ordered Cd0.25Zn0.75S0.25Se0.75 in R3m by Stillinger-Weber (force field) => C44 31.49 GPa, Voigt-Reuss-Hill Poisson ratio ν_VRH 0.297, v_L (polycrystal) 4.821 km s⁻¹, polycrystalline shear wave velocity 2.589 km s⁻¹, Debye characteristic temperature from elastic data 301.6 K
AgCaO2 in Cmme, +1.2% axial strain in the [001] direction by MACE-MPA-0 (machine-learned potential) => V/N 13.9 Å³ per atom
Al3Zr3C5 in P6_3/mmc, uniaxial ε_[1-100] = -1.5%, ε_⊥ = 0 by DFT (PBE) => average nearest-neighbor distance 2.135 Å, smallest first-neighbour distance of carbon 1.922 Å, maximum first-shell C–neighbour separation r_max 2.374 Å
Ga2Zn2O5 in P6_3/mmc by revPBE => calculated direct band gap 1.227 eV
hexagonal close-packed Os, under 2 GPa by DFT (PBE) => lattice parameter a 2.749 Å, unit-cell edge length c 4.340 Å, density 22.24 g/cc, average nearest-neighbor distance 2.689 Å, smallest first-neighbour distance of osmium 2.689 Å, maximum first-shell Os–neighbour separation r_max 2.749 Å; vs lab value: Os (P63/mmc) at ambient pressure: density 22.61 g/cm³ (wrought metal); Os (hcp, P63/mmc) at ambient pressure: a = 2.735, c = 4.318 Å
MoOS in P4/nmm by r2SCAN meta-GGA (remark: doubtful: it includes the strain energy of another functional's geometry) => enthalpy of formation -0.96 eV atom⁻¹
MoCaSr2O6 in Fm-3m, under 4.5 GPa by HSE06@PBE => calculated energy gap 3.91 eV; vs lab value: MoCaSr2O6 (P21/c) at ambient pressure: band gap 2.7 eV (powder, diffuse reflectance)
CaSrZr2O6 in P4/mmm, at 20 GPa by DFT (PBEsol) => relative volume variation -9.347 %
Mg2Ni3Ga in R-3m, +4.5% uniaxial strain along [1-100], other dimensions held by DFT-LDA => density of electronic states g(E) within roughly 0.2 eV on either side of the Fermi level 0.468 states/eV per atom, ΔE vs. the undeformed cell 18.16 meV/atom, uniaxial stress (+ tensile, − compressive) 9.421 GPa
GaN, +3.6% biaxial strain in (11-20), no Poisson relaxation by DFT (PBEsol) (remark: without LO-TO splitting) => highest Γ-point phonon frequency 609 cm-1; vs lab value: unstrained GaN (P63mc): highest zone-centre phonon 692 cm⁻¹ (300 K, inelastic x-ray scattering)
ordered PbTe0.25Se0.75 in Pm-3m, -1.2% axial strain in the [111] direction by PET-MAD-S 1.6 (machine-learned potential) (remark: without LO-TO splitting) => highest Γ-point phonon frequency 86 cm-1
MgO in P6_3mc by rigid-ion Morse (force field) => C44 29.20 GPa, Voigt-Reuss-Hill Poisson ratio ν_VRH 0.384, v_L (polycrystal) 7.667 km s⁻¹, polycrystalline shear wave velocity 3.329 km s⁻¹, Debye characteristic temperature from elastic data 487.3 K; vs lab value: MgO (Fm-3m): Debye temperature 950 K (from elastic constants, approximate value); MgO (periclase, Fm-3m): longitudinal speed of sound 9.7 km/s (298 K, isotropic aggregate (VRH)); MgO (rock salt, Fm-3m): Poisson's ratio 0.184 (293 K, Hill average of single-crystal constants, resonance), transverse speed of sound 6.014 km/s (300 K, Hill average of single-crystal constants, ultrasonic pulse)